| formula | symmetry | system | functional | volume [Å³/atom] | measured |
|---|---|---|---|---|---|
| monoclinic Br₂PtS | #11 | +2% isotropic strain within the (100) plane | vdW-DF-C09 | 23.1 | - |
| Sc2AlGaW2O12 | P-3 | - | HSE06 hybrid DFT | 10.6 | - |
| rhombohedral Ga₂In₃P₂Sb₃ | #160 | - | HSE06 hybrid DFT | 28.9 | - |
| cubic Ca₃NSb | #221 | at 4.5 GPa | AM05 | 20.9 | Ca3NSb (Pm-3m) at ambient pressure: volume 22.87 Å³/atom (diffraction) |
| orthorhombic N₃ScW | #26 | - | PET-MAD-S 1.6 (machine-learned potential) | 11.8 | - |
| trigonal AsGa₃P₂ | #156 | +3% isotropic strain within the (0001) plane | GFN1-xTB (tight binding) | 24.0 | - |
| monoclinic Al₂GaInN₃Sb | #6 | - | r2SCAN meta-GGA | 16.9 | - |
| monoclinic CdO₄Zn | #14 | - | HSE06 hybrid DFT | 11.0 | - |